DFT results

## NH4PCl4 in P21
r2SCAN+D4 results
computed minimum direct band gap: 4.35 eV

## SrB2O4 in Aea2
r2SCAN+rVV10 results
shear modulus: 40 GPa
Young's modulus (Y): 102 GPa

## YPt in Pm-3m
r2SCAN results
shear modulus: 40 GPa
Young's modulus (Y): 109 GPa

## BeB2O4 in P21
PBE results
computed electronic band gap: 7.91 eV

## LaBiOSe2 in P21/m
r2SCAN+D4 results
total magnetic moment per atom: 0.00 μ_B/atom

## K4MnCl6 in Im-3m
r2SCAN+U results
remark: the magnetic order is undecided
largest local moment: 4.51 μ_B
saturation magnetization: 0.00 T
energy by which FM order is favored over the best competing order: 0.0 meV per magnetic atom

## WFeB in Pnma
PBE results
formation energy: -0.38 eV/atom

## KU4O9(OH)3 in R3
r2SCAN+U results
shear modulus: 45.6 GPa
Young's modulus (Y): 103 GPa

## K5Au4Se8Br in P4/m
r2SCAN results
ρ: 5.45 g/cm³
atomisation energy per atom: 3.00 eV/atom

## Ir3Zn in Pm-3m
PBE results
shear modulus: 88 GPa
Young's modulus (Y): 238 GPa

## MgAgSb in P-1
r2SCAN results
formation energy: -0.20 eV/atom

## MoSI in F-43m
HSE06 with spin-orbit coupling results
computed electronic band gap: 1.66 eV

## Ag3V2F14 in R-3
r2SCAN+U results
mean atomic volume: 16.3 Å3/atom

## LiAg2SbS3 in Cc
r2SCAN+rVV10 results
mean atomic volume: 21.3 Å3/atom

## CuPt-ordered Ga2SbAs in R3m
HSE06 results
computed minimum direct band gap: 0.10 eV
experiment: GaAs0.5Sb0.5 (alloy, F-43m): band gap = 0.81 eV

## cubic perovskite KMnF3 in Pm-3m
HSE06 results
computed electronic band gap: 5.11 eV

## LiNpBi in P4/nmm
r2SCAN results
mean atomic volume: 26.3 Å3/atom

## Rb2CoPtF6 in P4/mmm
r2SCAN+U results
largest local moment: 2.59 μ_B
saturation magnetization: 0.00 T

## La2Mg9Sb8 in C2
HSE06 results
computed minimum direct band gap: 0.95 eV

## MnFe2P2 in I4/mmm
r2SCAN results
mean atomic volume: 12.2 Å3/atom

## Cs2Mg5Pb3 in I4/mmm
r2SCAN results
total magnetic moment per atom: 0.00 μ_B/atom

## Fr2KYCl6 in P-3m1
r2SCAN0 results
formation energy: -2.47 eV/atom

## cubic LiRhO2
HSE06 results
computed electronic band gap: 3.37 eV

## pyrite-type NiSe2 in Pa-3
r2SCAN+rVV10 results
formation energy: -0.35 eV/atom
experiment: formation enthalpy = -109 kJ/mol (give or take 0.044, at 298 K)

## Ni3As5Te in Pmn21
r2SCAN results
mean atomic volume: 17.3 Å3/atom

## GdMg7 in R-3m
PBE results
largest local moment: 7.19 μ_B
saturation magnetization: 0.00 T
absolute DOS spin polarization at EF: 0.0 %
energy by which FM order is favored over the best competing order: -28.3 meV per magnetic atom

## Ni2PdO6 in P-31m
r2SCAN+rVV10 results
formation energy: -0.76 eV/atom

## Tl2S in P31m, start: r²SCAN
GW (G₀W₀@r2SCAN) results
computed electronic band gap: 1.51 eV
experiment: Tl2S (R-3): band gap = 1.2 eV

## TcBr3 in P-62m
r2SCAN+rVV10 results
mean atomic volume: 27.3 Å3/atom
experiment: TcBr3 (Pmmn): volume = 26.39 Å³/atom (149 K, diffraction)

## GdAc2O4Br in P4/mmm
r2SCAN+rVV10 results
ρ: 7.85 g/cm³
energy relative to competing phases: 113 meV per atom
atomisation energy per atom: 6.57 eV/atom

## Tl2HgO2 in Pbam
rev-vdW-DF2 results
mean atomic volume: 27.1 Å3/atom

## TaO2Br in Cmcm
HSE06 results
computed minimum direct band gap: 2.85 eV